DFT results

LDA gives MgHg3S4 (space group P-43m) a softest optical mode frequency at q = 0 (negative if unstable) of 20.39 cm^-1.
PBEsol gives Sr2HfSnO6 (space group C2/m) a softest optical mode frequency at q = 0 (negative if unstable) of 74.05 cm^-1, an average ε∞ of 4.317 and an isotropically averaged refractive index n(λ → ∞) of 2.078.
PET-MAD-S 1.6 (machine-learned potential) gives ZnHfN2 (space group I-42d) a softest optical mode frequency at q = 0 (negative if unstable) of 136.9 cm^-1.
HSE06 predicts that ZnGa2SiAs4 (space group I-42m) (-1% biaxial strain in the (100) plane) has a softest optical mode frequency at q = 0 (negative if unstable) of 79.77 cm^-1.
r2SCAN gives cubic Mn2FeGa (remark: doubtful) a softest optical mode frequency at q = 0 (negative if unstable) of 191.9 cm^-1.
MEAM (force field) predicts that CoPt8 (space group I4/mmm) (at 10 GPa) has a softest optical mode frequency at q = 0 (negative if unstable) of 110.8 cm^-1.
r2SCAN gives SnGe3O8 (space group Immm) a softest optical mode frequency at q = 0 (negative if unstable) of 133.6 cm^-1, a direction-averaged lattice contribution to the thermal conductivity at room temperature of 22.73 W/(m K) and a mean κ_lat of the monoisotopic crystal at room temperature of 23.59 W/(m K).
MACE-MPA-0 (machine-learned potential) gives Sr2Cu2CdO2Se2 (space group I4/mmm) (on the lattice of Sr2Cu2ZnO2Se2) a softest optical mode frequency at q = 0 (negative if unstable) of -137.4 cm^-1.
MACE-MPA-0 (machine-learned potential) gives TiIr (space group Cmmm) (-1.5% biaxial strain in the (001) plane) a softest optical mode frequency at q = 0 (negative if unstable) of 84.99 cm^-1.
HSE06 gives SrAuAs (space group P-6m2) (on the lattice of SrAuP) a softest optical mode frequency at q = 0 (negative if unstable) of 56.07 cm^-1.
PBEsol predicts that Ga3AlAs3Sb (space group R3m) (+3.6% shear strain between [0001] and [1-100]) has a softest optical mode frequency at q = 0 (negative if unstable) of 39.66 cm^-1.
optB88-vdW predicts that CdAt2 (space group R-3m) (at 2 GPa) has a softest optical mode frequency at q = 0 (negative if unstable) of 42.60 cm^-1.
r2SCAN gives Ba4CaSe5 (space group R-3m) (+3.38% shear strain between [0001] and [1-100]) a softest optical mode frequency at q = 0 (negative if unstable) of 39.42 cm^-1.
HSE06 gives Hf2CrPd (space group Fm-3m) a softest optical mode frequency at q = 0 (negative if unstable) of 149.4 cm^-1.
HSE06 gives Ca2CuO3 (space group Immm) (+2% biaxial strain in the (100) plane) a softest optical mode frequency at q = 0 (negative if unstable) of 154.0 cm^-1.
rVV10 predicts that WTiS2Se2 (space group P3m1) has a softest optical mode frequency at q = 0 (negative if unstable) of 22.42 cm^-1.
r2SCAN predicts that FrHO (space group Cmc21) has a softest optical mode frequency at q = 0 (negative if unstable) of 43.07 cm^-1, an average ε∞ of 2.974 and an isotropically averaged refractive index n(λ → ∞) of 1.724.
PBEsol predicts that Ni2PtAg3Bi6 (space group R-3) (-1% biaxial strain in the (0001) plane) has a softest optical mode frequency at q = 0 (negative if unstable) of 54.39 cm^-1.
MACE-MPA-0 (machine-learned potential) predicts that Au9CdIn2 (space group P-3m1) has a softest optical mode frequency at q = 0 (negative if unstable) of 34.01 cm^-1.
HSE06 predicts that TaIrSn (space group F-43m) has a softest optical mode frequency at q = 0 (negative if unstable) of 162.5 cm^-1.
HSE06 predicts that Nb2Cu (space group Fmmm) has a softest optical mode frequency at q = 0 (negative if unstable) of 116.3 cm^-1.
SevenNet-l3i5 (machine-learned potential) gives Pb2CdS2Se (space group Cm) a softest optical mode frequency at q = 0 (negative if unstable) of 31.98 cm^-1.
MACE-MPA-0 (machine-learned potential) predicts that Zn7S3Te4 (space group Imm2) has a softest optical mode frequency at q = 0 (negative if unstable) of 32.99 cm^-1.
In the lab, ZnSnP2 (I-42d) shows a thermal conductivity of 4.2 W/(m K) (polycrystal, 300 K, flash thermal diffusivity). r2SCAN gives chalcopyrite zinc tin diphosphide a softest optical mode frequency at q = 0 (negative if unstable) of 86.20 cm^-1, a direction-averaged lattice contribution to the thermal conductivity at room temperature of 37.96 W/(m K), a lattice contribution to the thermal conductivity normal to the c axis at room temperature of 37.43 W/(m K), a c-axis lattice thermal conductivity at room temperature of 39.01 W/(m K) and a mean κ_lat of the monoisotopic crystal at room temperature of 43.49 W/(m K).
r2SCAN predicts that half-Heusler TiPtGe (space group F-43m) (+1.6% biaxial strain in the (001) plane, other dimensions held) has a softest optical mode frequency at q = 0 (negative if unstable) of 184.2 cm^-1.
optB88-vdW gives cubic antiperovskite Ca3SnO (+0.75% biaxial strain in the (111) plane) a softest optical mode frequency at q = 0 (negative if unstable) of 107.5 cm^-1.
r2SCAN predicts that Rh2O3(II)-type gallium sesquioxide (+1% uniaxial strain along [001]) has a softest optical mode frequency at q = 0 (negative if unstable) of 138.6 cm^-1.
PET-OMAD-S (machine-learned potential) gives CaSeO4 (space group I41/amd) a softest optical mode frequency at q = 0 (negative if unstable) of 58.93 cm^-1, a direction-averaged lattice contribution to the thermal conductivity at room temperature of 4.918 W/(m K), a lattice contribution to the thermal conductivity normal to the c axis at room temperature of 4.145 W/(m K), a c-axis lattice thermal conductivity at room temperature of 6.465 W/(m K) and a mean κ_lat of the monoisotopic crystal at room temperature of 4.958 W/(m K).
PBEsol predicts that Ba2Cd2Au4LiZn (space group C222) has a softest optical mode frequency at q = 0 (negative if unstable) of 34.11 cm^-1.
PET-OMAD-S (machine-learned potential) gives CsBe4As3 (space group P4/mmm) a softest optical mode frequency at q = 0 (negative if unstable) of 59.68 cm^-1, a direction-averaged lattice contribution to the thermal conductivity at room temperature of 4.090 W/(m K), a lattice contribution to the thermal conductivity normal to the c axis at room temperature of 5.454 W/(m K), a c-axis lattice thermal conductivity at room temperature of 1.363 W/(m K) and a mean κ_lat of the monoisotopic crystal at room temperature of 4.090 W/(m K).
rVV10 predicts that SnIn2Te4 (space group R-3m) has a softest optical mode frequency at q = 0 (negative if unstable) of -28.47 cm^-1.
MACE-MPA-0 (machine-learned potential) gives Si5C2Ge3 (space group R3m) a softest optical mode frequency at q = 0 (negative if unstable) of 54.71 cm^-1.